Simulation summary

## InAl3Se4 (space group Pm-3m)
r2SCAN results
density of states within about 0.4 eV of the Fermi energy: 0.413 states/eV per atom
maximum phonon frequency at Γ (simulation cell): 179.8 1/cm
alloy formation enthalpy from the Fm-3m parent compounds InSe and AlSe: 42.57 meV per atom

## Cu3Pt (space group Cmmm)
HSE06 results
remark: doubtful: it includes the strain energy of another functional's geometry
E_f: -0.17 eV per atom
measured: Cu3Pt (Pm-3m): formation enthalpy -43.19 kJ/mol (powder, direct synthesis calorimetry)

## InCuZnMgS4 (space group I-4)
PBEsol results
remark: doubtful
total (electronic + ionic) dielectric constant: 9.7

## Pt3Al (space group Fm-3m)
rev-vdW-DF2 results
average volume per atom: 15.3 Å3/atom

## Zn4CdMgSe4STe (space group P1)
PET-OMAD-S+D3(BJ) (machine-learned potential) results
E_f: -0.66 eV per atom

## ZnAg2GeSe2Te2 (space group C2)
r2SCAN results
density: 5.773 g/cm3
average nearest-neighbor distance ⟨dNN⟩: 2.530 angstrom
cell parameter a: 14.00 angstrom
lattice constant b: 5.891 angstrom
unit cell dimension c: 5.866 angstrom
lattice angle β of the conventional cell: 114.2 °

## Zr3Sc3Ru2Pt4 (space group I4/mmm)
HSE06 results
calculated band gap Eg: 0.00 eV

## In7NAs6 (space group R3m)
SevenNet-l3i5 (machine-learned potential) results
remark: without LO-TO splitting
ω_max(Γ): 463 1/cm